Calculated properties

compound; space group; method; remark; net magnetic moment [μB per atom]; experimental value
NaFeO2; Pna21; HSE06; -; 0.00; NaFeO2 (R-3m): saturation moment per atom 1.25 μB (in a saturating field, pulsed-field magnetization to 25 T)
Ba3HfO15Ta4; Pc; r2SCANh; -; 0.00; -
Ruddlesden-Popper Ba2O4Zr; I4/mmm; HSE06; -; 0.00; -
CCl2N2Sr2; C2/m; r2SCAN; -; 0.00; -
AgCuGeTe4Zn; I-4; r2SCAN+rVV10; -; 0.00; -
dihafnium nitride; P4_2/mnm; r2SCAN; -; 0.00; -
AlB2-type MgB2; P6/mmm; r2SCAN; -; 0.00; -
Al16Rh7Zr6; Fm-3m; r2SCAN; -; 0.08; -
Cu3Ir; Pnma; r2SCAN; -; 0.00; -
Ca2CoGe4Ru3; P-4m2; r2SCAN; -; 0.00; -
La4Sn3; I-43d; r2SCAN+rVV10; -; 0.00; -
CuAl2-type iron digermanide; -; r2SCAN; -; 0.00; -
GdMgPd; P-62m; r2SCAN; the magnetic order is undecided; 2.54; -
BaGe7P12; R-3; r2SCAN; -; 0.00; -
Cu5O10P2; P-1; r2SCAN; -; 0.00; -
Sb2SiV4; I4/mcm; r2SCAN; -; 0.00; -